{"compound": "InGa₂B₂As₅", "space_group": "Imm2", "method": "HISS+SOC", "calculated Eg [eV]": 1.23}
{"compound": "AgGaGeSe4", "space_group": "I-4", "system": "+1.2% uniaxial strain along [100]", "method": "DFT-PBEsol", "calculated Eg [eV]": 1.04, "measured": "unstrained AgGaGeSe4 (tetragonal): band gap 2.27 eV"}
{"compound": "Al₂NP", "space_group": "R3m", "system": "P = 2.5 GPa", "method": "DFT-PBEsol", "remark": "without LO-TO splitting", "highest phonon wavenumber at q = 0 (without LO–TO splitting) [1/cm]": 654}
{"compound": "RbCaSbI₆", "space_group": "P312", "method": "DFT (r2SCAN)", "frequency of the lowest Γ-point optical mode (negative values denote imaginary frequencies) [1/cm]": 16.77, "average high-frequency dielectric constant": 3.805, "direction-averaged n(0)": 1.951, "Δn (ne − no)": -0.170}
{"compound": "zirconium disulphide", "space_group": "P6₃mc", "system": "-3% equibiaxial strain in (0001)", "method": "BEEF-vdW", "cell volume per atom [Å^3/atom]": 23.8}
{"compound": "wolfram", "system": "+1% strain along [111], no Poisson relaxation", "method": "TM", "electronic density of states near the Fermi level (within about 0.2 eV) [states/eV per atom]": 0.425, "average vF [10⁵ m/s]": 8.027, "Drude ħω_p (rms average over x, y and z) [eV]": 7.260, "basal-plane Drude plasma energy ħω_p [eV]": 7.282, "c-axis unscreened plasma energy [eV]": 7.217, "ρ0λ averaged over transport directions [10⁻¹⁶ Ω m²]": 9.069, "measured": "W (Im-3m): product of resistivity and mean free path 10.1 10⁻¹⁶ Ω m² (film, by Fuchs' model, Fuchs-Sondheimer fit of resistivity against thickness); unstrained W (Im-3m): plasma energy 6.2 eV (295 K, Drude fit), plasma energy 7 eV (infrared surface-wave interferometry), plasma energy 6.41 eV (Drude fit by eye to infrared optical constants)"}
{"compound": "CaCuGa₃", "space_group": "F222", "method": "DFT-PBEsol", "electronic density of states near the Fermi level (within about 0.4 eV) [states/eV per atom]": 0.341, "largest normal-mode wavenumber at the simulation cell's Brillouin-zone center [1/cm]": 253.3}
{"compound": "InAl3AsSb3", "space_group": "R3m", "system": "on the lattice of InAl3PSb3", "method": "DFT-PBEsol", "frequency of the lowest Γ-point optical mode (negative values denote imaginary frequencies) [1/cm]": 35.30}